Computed values

Within DFT-HSE06, SnPb3Se4 in No. 123 (remark: without LO-TO splitting) is found to have a top optical phonon of 143 cm⁻¹.

Within rigid-ion Morse (force field), anticotunnite dilithium oxide (+1.6% uniaxial strain along [100]) is found to have a volume of 7.8 Å³ per atom. Experiment gives unstrained Li2O (Fm-3m) a volume of 8.26 Å³/atom (diffraction).

Cd4Sb3AsBr4 in No. 8 was studied in rVV10, where its shear modulus (Hill average) equals 12.23 GPa, its Young's modulus (Hill average) equals 30.24 GPa, its highest zone-centre vibration of the computed cell equals 201.6 cm⁻¹ and its Poisson's ratio (Hill average) equals 0.236.

Al2Cu2S2TeSe in No. 1 was studied in DFT-r2SCAN, where its mean electron mass equals 0.23 electron masses.

Ga7P5As2 in No. 160 was studied in SCAN+rVV10 (remark: doubtful: it includes the strain energy of another functional's geometry), where its energy of formation equals -0.42 eV per atom.

ZnPb3SeTe3 in No. 8 was studied in DFT-r2SCAN, where its lowest optical phonon at the zone centre (negative if imaginary) equals 29.38 cm⁻¹.

Within DFT-HSE06, Zn3MgNa2K2P4 in No. 42 (+2% uniaxial strain along [100]) is found to have a calculated smallest direct gap of 1.590 eV, an energy relative to the unstrained cell of 2.044 meV/atom and a uniaxial stress, positive in tension of 1.463 GPa.

Within DFT-r2SCAN, In2Mg in No. 155 is found to have a Drude plasma energy (mean over directions) of 8.927 eV, a Drude plasma energy (in the basal plane) of 8.858 eV, a Drude plasma energy (along c) of 9.063 eV, a resistivity times mean free path, ρλ (mean over directions) of 8.330 10⁻¹⁶ Ω m², a resistivity times mean free path, ρλ (in the basal plane) of 8.515 10⁻¹⁶ Ω m² and a resistivity times mean free path, ρλ (along c) of 7.983 10⁻¹⁶ Ω m².

Within DFT-PBEsol, WNb3 in No. 223 (+2.25% shear strain between [001] and [110]) is found to have a lowest optical phonon at the zone centre (negative if imaginary) of 101.6 cm⁻¹.

Within DFT-PBEsol, Al2CTe in No. 115 is found to have a bulk modulus of 93 GPa.

Within DFT-r2SCAN, NaKCsSb in No. 164 (-1.5% uniaxial strain along [11-20]) is found to have a lowest optical phonon at the zone centre (negative if imaginary) of 35.51 cm⁻¹.

Within DFT (LDA), silicon monophosphide in No. 164 (+1% biaxial strain in the (0001) plane, other dimensions held) is found to have an energy relative to the unstrained cell of 2.550 meV/atom and a mean in-plane stress, positive in tension of 2.044 GPa.

Within DFT-PBEsol, LiBSe2 in I-42d (remark: without LO-TO splitting) is found to have a top optical phonon of 614 cm⁻¹.

Ag2SiS3 in Cc (-3% uniaxial strain along [010]) was studied in DFT-PBEsol (remark: without LO-TO splitting), where its top optical phonon equals 565 cm⁻¹.

InY3N in No. 221 (+0.75% biaxial strain in the (001) plane) was studied in PET-OMat-S (machine-learned potential), where its lowest optical phonon at the zone centre (negative if imaginary) equals 106.7 cm⁻¹.

AlGa3BP5 in No. 160 was studied in PET-MAD-S 1.6 (machine-learned potential), where its energy of formation equals -0.40 eV per atom.

Within N12, LaAuO2 in R-3m (+1% biaxial strain in the (0001) plane) (remark: without LO-TO splitting) is found to have a top optical phonon of 622 cm⁻¹.

Al2ZrGe in No. 139 was studied in DFT-r2SCAN, where its elastic constant C13 equals 45.46 GPa, its elastic constant C33 equals 206.8 GPa, its elastic constant C44 equals 64.08 GPa, its Poisson's ratio (Hill average) equals 0.228, its longitudinal speed of sound in a polycrystal equals 6.401 km/s and its transverse speed of sound in a polycrystal equals 3.801 km/s.

Within optPBE-vdW, IrPdCuGa in F-43m (at 10 GPa) (remark: without LO-TO splitting) is found to have a top optical phonon of 222 cm⁻¹.

LiClF2 in No. 194 was studied in DD-r2SCANH, where its calculated band gap equals 5.93 eV.

hexagonal yttrium sesquioxide in No. 164 (+2.25% uniaxial strain along [1-100], other dimensions held) was studied in DFT-HSE06, where its calculated smallest direct gap equals 5.786 eV. Experimentally, unstrained Y2O3 (Ia-3) has a band gap of 5.6 eV (approximate).

CaSr2BaSe4 in No. 10 was studied in rev-vdW-DF2 (remark: doubtful), where its mean electron mass equals 0.37 electron masses.

Within DFT-r2SCAN, P2Se5 in Fdd2 (remark: without LO-TO splitting) is found to have a top optical phonon of 399 cm⁻¹.

Within DFT-HSE06, InZnSr4 in No. 123 is found to have a volume of 40.1 Å³ per atom.